Calculated properties

According to hybrid DFT (HSE06), Gd2S3-type Y₂O₃ [Pnma] (at 10 GPa) has a calculated E_gap of 4.21 eV. When Y2O3 (Ia-3) at ambient pressure is measured, the band gap is 5.6 eV (approximate).

At the AM05 level, tetragonal TiAu₂ [I4/mmm] (+1.5% biaxial strain in the (110) plane, other dimensions held) shows a mean magnitude of the group velocity on the Fermi surface of 1.918 10⁵ m/s.

According to hybrid DFT (HSE06), monoclinic TiMo₂Si₃Ge₃ [C2] (+2.4% uniaxial strain along [010], other dimensions held) has a calculated E_gap of 0.00 eV.

At the SOGGA level, InPbSb [R3m] (on the lattice of InSnSb) shows a calculated E_gap of 0.00 eV.

At the hybrid DFT (HSE06) level, monoclinic Sn₂Ta₂O₇ [C2/m] (+1% biaxial strain in the (001) plane) shows a calculated E_g (direct) of 2.899 eV.

At the DFT (PBEsol) level, rhombohedral WSiC₂ [R3m] (+1.6% uniaxial strain along [1-100], other dimensions held) shows a density of states within about 0.2 eV of the Fermi energy of 0.408 states/eV per atom, a mean magnitude of the group velocity on the Fermi surface of 3.424 10⁵ m/s, an energy relative to the unstrained structure of 3.682 meV/atom and an axial stress under uniaxial loading (tensile positive) of 6.511 GPa.

At the DFT (PBEsol) level, tetragonal Li₂CdSnS₄ [I-42m] shows a bulk modulus of 41 GPa.

At the DFT (r2SCAN) level, monoclinic Ag₂ZnSiO₄ [Pc] (-1.6% biaxial strain in the (001) plane) shows a lattice constant a of 5.388 Å, a cell parameter along the b axis of 5.370 Å, a cell parameter along the c axis of 8.850 Å, a density of 6.030 g/cc, a mean NN distance of 1.848 Å and a minimum first-shell distance around Si of 1.633 Å. In the lab, Ag2ZnSiO4 (Pc) shows a = 5.42 Å (powder X-ray diffraction, on the paper's own axes).